{"formula": "MgIn2", "sg": "C2/c", "xc": "SevenNet-l3i5 (machine-learned potential)", "remark": "doubtful", "G_VRH [GPa]": 1.53, "modulus of elasticity (Hill average) [GPa]": 4.53, "VRH Poisson's ratio": 0.478, "polycrystalline longitudinal sound velocity [km/s]": 2.546, "transverse elastic wave velocity in the polycrystal [km/s]": 0.521, "Debye characteristic temperature from elastic data [K]": 60.74}
{"formula": "tetragonal Bi2SnY4", "sg": "I-42d", "case": "substitutional Al on the Sn site, 1/4 substitution", "xc": "DFT (PBEsol)", "DOS within ~0.4 eV of EF [states/eV per atom]": 0.833}
{"formula": "ThCr2Si2-type Co2RbSe2", "case": "(100) surface, 7.6 Å thick", "xc": "PET-OMat-S (machine-learned potential)", "surface energy per unit area [J m-2]": 0.36}
{"formula": "monoclinic CuCa2F8", "sg": "C2/m", "xc": "r²SCAN+SOC", "maximum local spin moment [μ_B]": 0.583, "max. abs. orbital moment on a single atom [μ_B]": 0.047}
{"formula": "cubic ZnRhRuV", "sg": "F-43m", "case": "substitutional Ti on the vanadium site, 1/8 substitution", "xc": "optB86b-vdW", "remark": "doubtful: it includes the strain energy of another functional's geometry", "energy of substitution [eV]": -1.05}
{"formula": "trigonal Hf8C3As2N3", "sg": "P-3m1", "case": "substitutional O on the N site (site 1 of 2), 11.1% O doping", "xc": "DFT-LDA", "DOS within ~0.4 eV of EF [states/eV per atom]": 0.234}
{"formula": "V4InC2As", "sg": "P-6m2", "case": "(11-20) surface, 4.5 Å film", "xc": "PET-OMat-S (machine-learned potential)", "surface energy per unit area [J m-2]": 2.10}
{"formula": "hexagonal InYO3", "sg": "P6_3cm", "case": "substitutional Fe on the In site, 1/6 substitution", "measured": "undoped InYO3 (P63cm): band gap 3.8 eV (powder, diffuse reflectance edge)", "xc": "PBEsol+U", "theoretical maximum bandgap in the neighbourhood of the Fermi energy [eV]": 1.795, "theoretical E_LUMO − E_HOMO [eV]": 1.795}
{"formula": "PbSe2", "sg": "I4/mcm", "xc": "MACE-MPA-0 (machine-learned potential)", "cell volume per atom [Å³ per atom]": 27.4}
{"formula": "hexagonal Cu3Zr", "sg": "P6_3/mmc", "case": "(0001) surface, 8.4 Å thick", "xc": "EAM (force field)", "surface energy per unit area [J m-2]": 1.24}
{"formula": "monoclinic ordered Sc4CNSe1.5S0.5", "sg": "C2/m", "xc": "r2SCAN meta-GGA", "density [g/cm^3]": 4.515, "mean nearest-neighbor separation [angstrom]": 2.415, "cell length a [angstrom]": 11.98, "unit-cell parameter b [angstrom]": 6.926, "cell parameter along the c axis [angstrom]": 7.237, "cell angle beta (conventional cell) [degrees]": 123.5}
{"formula": "B20 RuSi", "case": "substitutional Re on the Ru site, 1/16 substitution", "xc": "r2SCAN meta-GGA", "cell length a [angstrom]": 4.711, "⟨d⟩ from the doped site to its 13 NNs [angstrom]": 2.703, "atomic volume change ΔΩ/Ω0 [%]": 0.336}
{"formula": "AsP", "case": "neutral missing P atom in a sheet, periodic cell with 32 atoms", "xc": "DFT (PBEsol)", "remark": "doubtful: a missing or small moment may come from starting with too little spin, or none", "vacuum work function [eV]": 5.31}
{"formula": "trigonal ordered NbW0.5Mo0.5C2", "sg": "P3m1", "case": "(11-20) surface, 7.4 Å thick", "xc": "HSE06 hybrid DFT", "vacuum work function [eV]": 3.96}
{"formula": "rhombohedral ordered AlAs0.5Sb0.5", "sg": "R-3m", "case": "neutral missing Al atom, 28-atom cell, chemical potentials of the pure elements", "xc": "DFT (PBEsol)", "defect formation energy [eV]": 0.57}
{"formula": "triclinic Sn4InNi2Y4", "sg": "P-1", "case": "neutral missing Y atom (16-fold site), periodic cell with 33 atoms", "xc": "DFT (PBEsol)", "DOS within ~0.4 eV of EF [states/eV per atom]": 0.547}